r2SCAN+rVV10 gives tetragonal Np2Se5 (space group P42/nmc) a maximum local moment m_max of 3.45 μ_B, a volume magnetization μ_0M of 0.00 T, a spin polarization ratio at the Fermi energy (absolute value) of 0.0 % and a min(E_non-FM) − E_FM of -76 meV per magnetic atom.

r2SCAN gives hexagonal NaAgF2 (space group P63/mmc) an atomic volume of 13 Å³/atom.

the free ion's multiplets gives YbCo4P12 (space group Im-3) an effective magnetic moment of the free f ion at 300 K of 0.00 μ_B.

r2SCAN gives monoclinic CoFeO(AsO4) (space group C2/c) a net spin moment of 0.0 Bohr magnetons per atom.

PBE predicts that rhombohedral Mn3GeO6 (space group R3) has a maximum local moment m_max of 3.87 μ_B, a volume magnetization μ_0M of 0.00 T and a min(E_non-FM) − E_FM of -122 meV per magnetic atom.

r2SCAN gives cubic Ti3Te (space group Pm-3n) (no spin) a modulus of elasticity in shear of 22 GPa and a modulus of elasticity of 63 GPa.

HSE06 predicts that tetragonal Be2PtS3 (space group P42/mmc) has a calculated E_g (direct) of 2.64 eV.

PBEsol gives tetragonal ScMgIn (space group I4mm) an atomic volume of 22 Å³/atom.

HSE06 gives Tl2HgHfTe4 (space group I-42m) a calculated band gap of 1.5 eV.

r2SCAN+rVV10 predicts that Rb4C12(CN2) (space group P2/m) has a heat of formation of -0.2 eV/atom.

r2SCAN gives tetragonal HoTiSi (space group P4/nmm) (no spin) an atomic volume of 20 Å³/atom.

HSE06 gives orthorhombic Ba2PdO3 (space group Immm) an atomic volume of 17 Å³/atom. Experimentally, it has a volume of 17.39 Å³/atom (diffraction).

HSE06 predicts that cubic K3Bi has a calculated band gap of 0.8 eV.

r2SCAN predicts that tetragonal W2NiC2 (space group I4/mmm) has a modulus of elasticity in shear of 132 GPa and a modulus of elasticity of 342 GPa.

r2SCAN predicts that Cs2NiIrO6 (space group P-3m1) has a calculated E_g (direct) of 0.98 eV.

r2SCAN predicts that orthorhombic Cr3IrO8 (space group Cmmm) has a heat of formation of -1.9 eV/atom.

r2SCAN predicts that trigonal Li9Sn2Si (space group P-3m1) has an atomic volume of 17 Å³/atom.

a study of an altermagnet's splitting in HSE06 (with r2SCAN's k-mesh correction) gives orthorhombic CsFeOS (space group Ima2) an average altermagnetic spin splitting (HSE06) of 0.042 eV.

r2SCAN+rVV10 gives tetragonal BaCoN (space group P4/mmm) a crystal density of 5.96 g cm⁻³, a formation energy with respect to competing phases of -47 meV/atom and an E_coh of 4.57 eV/atom.

r2SCAN gives orthorhombic KFe2S3 (space group Cmcm) an atomic volume of 23 Å³/atom. Measurements on it find a volume of 22.56 Å³/atom (diffraction).

r2SCAN gives CoRuAl2 (space group Fm-3m) a crystal density of 7.21 g cm⁻³, a formation energy with respect to competing phases of -16 meV/atom, an E_coh of 5.19 eV/atom and a total density of states (TDOS) at E_F of 0.32 per eV per atom.

HSE06 predicts that Cs4SnF6 (space group Imm2) has a calculated band gap of 4.3 eV.

r2SCAN gives tetragonal Y3Bi4O8Cl5 (space group P4mm) an atomic volume of 18 Å³/atom.

optB86b-vdW predicts that triclinic AuPS4 (space group P-1) has an atomic volume of 25 Å³/atom. In experiments on it, the volume is 26.50 Å³/atom (diffraction).